crystal & space group & case & expt. & method & remark & result \\
\hline
NbTiCSi & P4/mmm, No. 123 & - & - & PBE & - & density of states within about 0.2 eV of the Fermi energy 0.451 states/eV per atom; mean Fermi speed 4.798 10⁵ m/s \\
chalcopyrite zinc germanium arsenide & - & - & formation enthalpy = -73.2 kJ/mol & PET-OMAD-S (machine-learned potential) & - & ΔE$_f$ -0.13 eV atom⁻¹ \\
MnFeNi & Imm2 & +2.4% biaxial strain in the (001) plane & - & vdW-DF-cx & doubtful: the average over energy may be far from the value at the Fermi level itself, and can even change the other way & density of states within about 0.2 eV of the Fermi energy 1.483 states/eV per atom \\
ScGa$_2$B$_3$N$_6$ & Cm, No. 8 & - & - & PET-MAD-S 1.6 (machine-learned potential) & - & volume 9.0 Å³ per atom \\
K$_2$Mg$_2$SbBi & P4mm, No. 99 & - & - & PBE & - & C$_{33}$ 31.48 GPa; C$_{44}$ 10.81 GPa \\
VNbO4 & Pmmm & - & - & PBE & - & density of states within about 0.4 eV of the Fermi energy 0.521 states/eV per atom; degree of spin polarisation around E$_F$ 68.54 %; largest on-site spin moment 1.565 Bohr magnetons \\
LuInGa$_2$O$_6$ & P$\bar{3}$m1, No. 164 & on the lattice of ScInGa2O6 & - & HSE06 & - & computed band-gap energy 3.88 eV \\
WSSe & - & nanosheet, +4% uniaxial strain along a shortest lattice vector & - & PBEsol & - & electron affinity χ 3.86 eV \\
VPt$_6$Si$_6$ & P6/mmm, No. 191 & at 10 GPa & - & PBEsol & - & net magnetization 0.18 Bohr magnetons per atom \\
GaB$_3$As$_2$Sb$_2$ & P3m1, No. 156 & at 4 GPa & - & PBEsol & - & unit cell dimension a 3.619 Å; unit cell dimension c 12.15 Å; mass density 5.969 g/cm3; mean distance to the closest neighbouring atom 2.151 Å; shortest bond length from Ga to its first coordination sphere 2.336 Å; distance from Ga to its farthest first-shell neighbor 2.578 Å \\
breithauptite (nickel antimonide) & - & - & volume = 17.28 Å³/atom (diffraction) & PBE & - & volume 17.7 Å³ per atom \\
titanium dioxide & Fd$\bar{3}$m, No. 227 & -2.4% uniaxial strain along [001] & - & GFN1-xTB (tight binding) & - & elastic strain energy 1.231 meV per atom; uniaxial stress σ (positive in tension) -0.739 GPa \\